Simulation summary

In the lab, unstrained Ge (Fd-3m) shows a volume of 22.64 Å³/atom (298 K, diffraction). Within DFT-PBEsol, hexagonal-diamond Ge (P63/mmc) (+1% uniaxial strain along [1-100]) is found to have a volume of 23.1 Å³/atom.
Within MS-B86bl, Co4ZrTaSi4 (Cmmm, no. 65) (+1.6% isotropic strain within the (001) plane) is found to have a volume of 13.2 Å³/atom.
Within MS-PBEl, Rb2In2PbSn (P4mm, no. 99) is found to have a volume of 38.2 Å³/atom.
NbBSe (R-3m, no. 166) (+0.75% uniaxial deformation along [1-100]) was studied in HSE06+D3(BJ), where its volume equals 14.1 Å³/atom.
Within SG4, V4MoC4 (I4/m) is found to have a volume of 9.8 Å³/atom.
Within DFT-r2SCAN, Cs2AuBr (P4/mmm, no. 123) is found to have a volume of 40.0 Å³/atom.
Within DFT (LDA), ordered Mg0.5Cd0.25Zn0.25O (R-3m, no. 166) (under 15 GPa) is found to have a volume of 9.3 Å³/atom.
Within DFT-r2SCAN, HfZrNbN2 (R3m, no. 160) is found to have a volume of 13.5 Å³/atom.
BaCu2Ni (R3m) was studied in DFT-HSE06, where its volume equals 21.1 Å³/atom.
ordered SbSeBr0.25Cl0.75 (Cm, no. 8) was studied in r²SCAN+D3(BJ), where its volume equals 28.6 Å³/atom.
Within r²SCAN+D4, Cs5H3F2 (C2/m, no. 12) (+2.4% isotropic strain within the (001) plane) is found to have a volume of 30.2 Å³/atom.
ZrTiPt2Si2 (P-4m2) (-1.6% biaxial strain in the (100) plane) was studied in MS1, where its volume equals 17.5 Å³/atom.